Calculated properties

We ran DFT-r2SCAN on HfV2WO10 (space group P4) (at 5 GPa) and found that its onset of strong absorption (10 per μm) is 3.439 eV, its reflectance at 589 nm is 20.83 %, its refractive index at 589 nm is 2.678, its extinction coefficient at 589 nm is 0.067, its refractive index at 193 nm is 1.983 and its extinction coefficient at 193 nm is 1.006.
When WTaS$_5$ (space group C2/c, #15) (at 1.5 GPa) is calculated with DFT-r2SCAN, the density of states within about 0.4 eV of the Fermi level is 0.491 states/eV per atom.
We ran DFT-HSE06 on ZrLa$_2$N$_2$Se$_2$ (space group I4/mmm, #139) and found that its calculated smallest direct gap is 1.557 eV.
When KReBr6 (space group R-3) is calculated with OFR2, the density of states within about 0.2 eV of the Fermi level is 0.598 states/eV per atom, the spin polarisation near the Fermi level is 100 % and the largest spin moment on one atom is 1.652 μB.
We ran SCAN on rock-salt cadmium telluride (space group Fm$\bar{3}$m, #225) (-1.5% biaxial strain in the (110) plane) and found that its volume is 27 Å³/atom. Measurements on unstrained CdTe (F-43m) find a volume of 34.01 Å³/atom (diffraction).
When TlSbF6 (space group R-3) is calculated with DFT-PBEsol, the transverse speed of sound in a polycrystal is 1.124 km/s and the elastic Debye temperature is 147.8 K.
We ran optB86b-vdW on MnCrCaP$_2$ (space group I$\bar{4}$m2, #119) and found that its density of states within about 0.2 eV of the Fermi level is 0.579 states/eV per atom, its spin polarisation near the Fermi level is -3.47 % and its largest spin moment on one atom is 1.664 μB.
When SbAs (space group Pmma) (Pmma order with 33% unlike pairs) is calculated with rev-vdW-DF2, the energy relative to the Imm2 order is 73.06 meV/atom.
We ran SOGGA on As$_2$S$_2$Se (space group R$\bar{3}$m, #166) (+1.5% biaxial strain in the (0001) plane, other dimensions held) and found that its hole mass (harmonic mean over directions) is 0.669 m_e.
When Sc3Pd2Cu (space group P-3m1) is calculated with DFT-HSE06, the calculated band gap is 0.0 eV.
We ran DFT (LDA) on AlIrTiSr (space group F$\bar{4}$3m, #216) and found that its bulk modulus is 124 GPa.
We ran PBE0-1/3 on ScNaAs$_2$O$_7$ (space group C2, #5) (-1% biaxial strain in the (001) plane) and found that its calculated smallest direct gap is 7.521 eV.